First-principles data

MoIn3Al8Sb12 (P1), (231) slab | r²SCAN (remark: may be polar) | γ_surf 0.57 J/m2
Na3InS3 (C2/c) | DD-r²SCANH with spin-orbit coupling | lowest direct band-to-band transition energy minus band gap in DD-r2SCANH 0.00 eV
DyCuSi (P63/mmc), (10-12) surface | r²SCAN (remark: on (10−12), N next to Cu and Dy, H to Dy and Si) | NH3 dissociated-state energy with the fragments next to each other (r2SCAN meta-GGA) -1.81 eV
Zr11VO24 (P1) | HSE06 | formation energy per atom -3.50 eV atom⁻¹
Mg2PdCu3 (R-3m), (11-23) slab | r²SCAN | γ_surf 1.40 J/m2
Ca5Pd2Sb (I4/mcm) | r²SCAN | formation energy per atom -0.77 eV atom⁻¹
ZrNiSi2 (Cmcm) | PBEsol | modulus of rigidity 76 GPa | E-modulus 199 GPa
Co2PdNb4Te12 (C2/m) | r²SCAN+rVV10 | cell volume per atom 26.1 Å³ per atom
InSiSe3 (P-31m), (0001) slab | r²SCAN | valence band maximum below the vacuum level 6.19 eV
hexagonal Mn3Sn (P63/mmc), (10-10) surface | RPBE | RPBE E_ads(N2, molecular) -0.38 eV
alpha-BaCu2S2 | HSE06+D3 | magnetic moment 0.00 μB per atom
Zr2TiN3 (P-3m1), (10-13) slab | r²SCAN | work function 2.51 eV
Cs2Te (Fm-3m) | G0W0 with spin-orbit coupling | calculated energy band gap 3.33 eV; vs experimental value: Cs2Te (Pnma): band gap 3.3 eV
AcH2I (P-3m1), As on I's site | the study of a defect (r²SCAN+rVV10, against HSE06's band edges) | E_f(defect) at EF = (EV + EC)/2 for the most favorable chemical potentials 3.95 eV
Ga3O3(AsO4) (R3m), (11-23) slab | r²SCAN (remark: may be polar) | γ_surf 1.35 J/m2
LiCu2Sn (P63/mmc) | r²SCAN | formation energy per atom -0.19 eV atom⁻¹
Ag2SiS3 (Cmc21) | the study of doping limits (r²SCAN+rVV10, against HSE06's band edges) | upper limit of the Fermi level under n-type doping, measured down from the CBM 1.09 eV | E_pin(p-type) − E_VBM -0.27 eV
HfTi5C4 (C2/m), (100) surface | r²SCAN | γ_surf 1.80 J/m2
BaRh6Si4 (P-6m2) | r²SCAN | formation energy per atom -0.83 eV atom⁻¹
Cu (Fm-3m) | r²SCAN+D4 | cell volume per atom 11.3 Å³ per atom; vs experimental value: volume 11.81 Å³/atom (diffraction)
Sr2GeSe4 (Ama2), (001) slab | r²SCAN+rVV10 | γ_surf 0.54 J/m2
Sc2BiTe (P63/mmc), (10-10) surface | r²SCAN | work function 3.88 eV
RbUI6 (R-3) | r²SCAN+rVV10 | mass density 5.14 g/cm3 | energy above the lowest-energy combination of other phases -5 meV/atom | cohesive energy Ec 3.08 eV atom⁻¹
Mn2FeGe3 (Cmmm) | r²SCAN | ΔE = E(FM) − E(lowest order, noncollinear included) 0.0 meV per magnetic atom
Fe3Co (P4/mmm) | r²SCAN | modulus of rigidity 106 GPa | E-modulus 270 GPa
K3BiO4 (P-1), (01-1) slab | band alignment in G0W0 (on r²SCAN's bands) (remark: about 0.6 eV more on a face of like energy) | ionization energy (G0W0) 5.42 eV | E_vac − E_CBM (G_0W_0) 1.67 eV | depth of the G₀W₀ valence band maximum below the water oxidation level at pH 7 0.17 eV | G₀W₀ minimum band-edge margin for overall water splitting at neutral pH on the lowest-energy surface 0.17 eV
L12 HfAl3, interstitial C | r²SCAN | interstitial carbon binding energy -1.02 eV | ΔV_rel(C_i) 7.9 Å3 | ΔM_tot of the cell on adding one C atom 0.00 μ_B
KLaP2S6 (P21/c), (100) slab | RPBE (remark: relaxed again to an a axis 7% longer than its try's) | hydrogen adsorption energy calculated with the RPBE functional 1.47 eV
Y12Ni6Bi (Im-3) | r²SCAN | formation energy per atom -0.38 eV atom⁻¹
Bi12CuIn3O28 (C2), (30-1) slab | r²SCAN | γ_surf 0.66 J/m2
Cu2HgSnTeS3 (Cm), (100) surface | r²SCAN | γ_surf 0.34 J/m2
BaMg5As4 (P-3m1) | r²SCAN | cell volume per atom 23.9 Å³ per atom